Computed values

When GeSi$_3$O$_8$ (P3) (+2.4% biaxial strain in the (0001) plane, other dimensions held) is calculated with AM05, the E$_{strained}$ − E$_{unstrained}$ is 4.439 meV/atom and the average in-plane stress (tensile positive) is 1.805 GPa.
We ran r2SCAN meta-GGA on Sn3Si5 (P-43m) (at 2 GPa) and found that its atomic volume is 24.6 Å³/atom.
We ran DFT (PBE) on Fe$_5$Cr$_3$Zr$_2$Hf$_2$ (P6$_3$/mmc) and found that its heat of formation is -0.21 eV per atom.
We ran rigid-ion Morse (force field) on MnO (I-4m2) (-1.5% biaxial strain in the (001) plane) and found that its average in-plane stress (tensile positive) is 0.352 GPa.
When Al$_4$CuRu (I422) is calculated with SevenNet-l3i5 (machine-learned potential), the lowest optical phonon frequency at Γ (imaginary shown as negative) is 108.8 cm-1.
We ran PET-MAD-S 1.6 (machine-learned potential) on Re$_2$N$_3$F$_3$ (C2) (-0.75% uniaxial strain along [001]) and found that its E$_{strained}$ − E$_{unstrained}$ is 0.260 meV/atom and its uniaxial stress (tension positive) is -0.888 GPa.
When KF (Fm-3m) (-2% uniaxial strain along [001]) is calculated with DFT (PBEsol), the atomic volume is 18.5 Å³/atom. Experimentally, unstrained KF (Fm-3m) has a volume of 19.11 Å³/atom (diffraction).
We ran DFT (PBEsol) on AuRhCs$_4$C$_4$ (P$\bar{3}$m1) (remark: doubtful) and found that its orientationally averaged effective hole mass (harmonic average) is 0.675 m₀.
When Zr$_3$Hf$_2$O$_{10}$ (I4/mmm) (+2% biaxial strain in the (001) plane) is calculated with MACE-MPA-0 (machine-learned potential), the E$_{strained}$ − E$_{unstrained}$ is 16.02 meV/atom and the average in-plane stress (tensile positive) is 11.09 GPa.
When Ir$_7$V$_4$Si$_6$ (Im$\bar{3}$m) is calculated with DFT (PBE), the atomic volume is 14.3 Å³/atom.
When a sheet of PtSSe (+1.5% biaxial strain in its plane) is calculated with r2SCAN meta-GGA, the CBM depth below vacuum is 4.55 eV.
We ran r2SCAN meta-GGA on tantalum digermanide (I4/mmm) and found that its atomic volume is 16.1 Å³/atom. In the lab, TaGe2 (P6222) shows a volume of 15.79 Å³/atom (diffraction).